Calculated properties

ZrSiC₂ (P3m1) | PBEsol | bulk modulus 165 GPa
InAuAgSb (P3m1) | PBEsol (remark: without LO-TO splitting) | highest zone-center phonon 178 cm⁻¹
cobalt zirconium silicide (Co₂ZrSi₂) (I4/mmm), external pressure of 15 GPa | PET-OMAD-S (machine-learned potential) | shear modulus (Hill average) 129.1 GPa | Young's modulus (Hill average) 330.3 GPa | elastic constant C11 373.8 GPa | elastic constant C12 190.3 GPa | elastic constant C13 173.6 GPa | elastic constant C33 419.8 GPa
disodium telluride (Fm3̄m), external pressure of 4 GPa | PET-OMat-S (machine-learned potential) | volume 28 Å³ per atom; vs experimental value: Na2Te (Fm-3m) at ambient pressure: volume 32.42 Å³/atom (diffraction)
alpha-elemental gallium, external pressure of 20 GPa | PBEsol | volume 16 Å³ per atom; vs experimental value: Ga (Cmce) at ambient pressure: volume 19.47 Å³/atom (diffraction)
hexagonal rhenium diboride (P6₃/mmc), external pressure of 16 GPa | PBEsol | lattice constant a 2.846 Å | lattice constant c 7.375 Å | density 13.34 g/cm³ | mean distance to the nearest neighbour 1.926 Å | shortest distance from Re to its first shell of neighbours 2.198 Å | longest distance from Re to its first shell of neighbours 2.217 Å; vs experimental value: ReB2 (P63/mmc) at ambient pressure: a = 2.899, c = 7.475 Å (powder, 300 K, X-ray diffraction), density 12.7 g/cm³
Al3AsSb2 (P3m1), -1.5% uniaxial strain along [0001] | HSE06@PBE | calculated band gap 1.1 eV
columbium, uniaxially strained by -3% along [110], zero transverse strain | PBE | density of states within about 0.2 eV of the Fermi level 1.481 states/eV per atom | mean Fermi velocity 5.674 10⁵ m/s
antifluorite dilithium sulfide (Fm3̄m), external pressure of 20 GPa | PBEsol (remark: without LO-TO splitting) | highest zone-center phonon 539 cm⁻¹; vs experimental value: Li2S (Fm-3m) at ambient pressure: highest zone-centre phonon 373 cm⁻¹ (powder, Raman spectroscopy)
Ti-Ag-Ir-Al compound TiAgIrAl (F4̄3m), lattice parameters set to TiRuIrAl values | LDA | density of states within about 0.2 eV of the Fermi level 0.822 states/eV per atom | mean Fermi velocity 2.803 10⁵ m/s
lanthanum magnesium germanide (LaMg₂Ge₂) (P3̄m1) | PBEsol | formation energy -0.5 eV per atom
2H-SiGe, (0001) plane strained biaxially by +3.6% | PBEsol | volume 22 Å³ per atom
palladium nickel silicide (PdNiSi₄) (R3̄m) | r2SCAN | volume 15 Å³ per atom
TaVC (P3m1) | r2SCAN | lattice constant a 3.010 Å | lattice constant c 4.723 Å | density 10.93 g/cm³ | mean distance to the nearest neighbour 2.089 Å
hafnium tantalum carbide (HfTa₂C₃) (I4/mmm) | PBEsol | density of states within about 0.2 eV of the Fermi level 0.286 states/eV per atom | shear modulus (Hill average) 223.7 GPa | Young's modulus (Hill average) 541.8 GPa | elastic constant C11 587.5 GPa | elastic constant C12 228.2 GPa | elastic constant C13 117.4 GPa
wurtzite BP (P63mc), -1% biaxial strain in the (0001) plane | PET-OMAD-S (machine-learned potential) | lowest optical phonon at the zone centre (negative if imaginary) 188.4 cm⁻¹ | mean lattice thermal conductivity at 300 K 467.9 W/(m K) | lattice thermal conductivity across the c axis at 300 K 506.7 W/(m K) | lattice thermal conductivity along the c axis at 300 K 390.5 W/(m K) | mean lattice thermal conductivity at 300 K with a single isotope of each element 514.1 W/(m K); vs experimental value: unstrained BP (F-43m): thermal conductivity 350 W/(m K) (300 K); unstrained BP (zincblende, F-43m): thermal conductivity 4.6 W/(cm K)
scandium indium nitride (ScInN₂) (P4̄m2), (001) plane strained biaxially by +0.5% | PBEsol | lattice constant a 3.511 Å | lattice constant c 4.798 Å | density 5.271 g/cm³ | mean distance to the nearest neighbour 2.109 Å | shortest distance from N to its first shell of neighbours 2.090 Å | longest distance from N to its first shell of neighbours 2.164 Å
cubic aluminum monophosphide, uniaxial strain ε = +1% along [111] | r2SCAN | calculated smallest direct gap 3.833 eV; vs experimental value: unstrained AlP (F-43m): smallest direct gap 3.62 eV (experimental value from Madelung's handbook)
aluminum gallium nitride (AlGaN₂) (R3̄m) | PBEsol | bulk modulus 249 GPa
scandium aluminum nitride (Sc₂AlN₃) (P3̄m1) | GLLB-SC | calculated smallest direct gap 3.141 eV
ZrNi2Si2 (I4/mmm) | PBEsol | calculated band gap 0.0 eV
rhombohedral tetraaluminium tricarbide, (0001) plane strained biaxially by -0.5% | PBEsol | lowest optical phonon at the zone centre (negative if imaginary) 167.0 cm⁻¹ | mean electronic relative permittivity 8.068 | long-wavelength refractive index (mean over directions) 2.840; vs experimental value: unstrained Al4C3 (R-3m): refractive index 2.7 (at 589 nm, single value)
GaIn2P3 (P3m1) | PBEsol | elastic constant C33 140.8 GPa | elastic constant C44 32.27 GPa | Poisson's ratio (Hill average) 0.279 | Vickers hardness (empirical estimate) 5.521 GPa | longitudinal speed of sound in a polycrystal 5.096 km/s | transverse speed of sound in a polycrystal 2.820 km/s
ε-titanium(II) hydride (I4/mmm) | PBEsol | elastic constant C13 127.6 GPa | elastic constant C33 170.1 GPa | elastic constant C44 21.13 GPa | Drude plasma energy (mean over directions) 3.189 eV | Drude plasma energy (in the basal plane) 3.116 eV | Drude plasma energy (along c) 3.329 eV